Calculated properties

According to r2SCAN, MgZnO2 (P4mm) (+1.5% uniaxial strain along [001], other dimensions held) has a computed band gap of 2.43 eV. Experiment gives Mg0.5Zn0.5O (alloy) a band gap of 4.5 eV (film, metastable solid solution).
According to PBE, trigonal As5Ga4In2Sb (#156) (+2% uniaxial strain along [11-20]) has an E_strain of 2.625 meV atom⁻¹ and a uniaxial normal stress (compression negative) of 1.487 GPa.
According to PBE+D3(BJ), trigonal Mo2S8VW (#156) has a formation energy from the elements of -0.99 eV/atom.
At the PBEsol level, rhombohedral tin monotelluride shows an elastic stiffness c44 of 50.70 GPa, an isotropic Poisson ratio (VRH) of 0.231, a longitudinal acoustic velocity (polycrystalline average) of 3.659 km s⁻¹, a S-wave velocity of the polycrystalline material of 2.165 km s⁻¹ and a Debye temperature (elastic) of 227.1 K. In the lab, SnTe (Fm-3m) shows a Poisson's ratio of 0.267 (isotropic average of measured elastic constants), a longitudinal speed of sound of 3250 m/s (ultrasonic pulse echo) and a transverse speed of sound of 1838 m/s. In the lab, SnTe (cubic, Fm-3m) shows a Debye temperature of 140 K.
At the PET-OMat-S (machine-learned potential) level, RuWNiAl (F-43m) shows a volume of 13.6 Å3/atom.
At the SevenNet-l3i5 (machine-learned potential) level, trigonal Ge2Lu2O5 (#164) (remark: doubtful: it relaxed to a cell whose proportions differ from the given one's by over 8%) shows a volume of 14.3 Å3/atom.
At the PET-OMAD-S (machine-learned potential) level, ScAlIn2O6 (R3) (+1.2% biaxial strain in the (10-10) plane) shows a volume of 11.4 Å3/atom.
According to r2SCAN, rhombohedral AuCrS2 (#166) (remark: doubtful: it includes the strain energy of another functional's geometry) has a formation energy from the elements of -0.74 eV/atom.
According to PBE+D3(BJ), AlPS2Te2 (C2) (+1.5% biaxial strain in the (001) plane) has a perpendicular strain ε_⊥ along the (001) normal of -1.969 %.
According to LDA, 2H-MoTe2 (P63/mmc) (+0.5% uniaxial strain along [11-20]) has a volume of 24.5 Å3/atom. Experiment gives unstrained MoTe2 (P63/mmc) a volume of 24.96 Å³/atom (diffraction).
At the LDA level, TiSnS3Se (P3m1) shows a formation energy from the elements of -0.82 eV/atom.
At the PBE+D3(BJ) level, rhombohedral antimony triiodide (#148) (at 4 GPa) shows a volume of 34.1 Å3/atom. Experimentally, SbI3 (R-3) at ambient pressure has a volume of 42.20 Å³/atom (diffraction).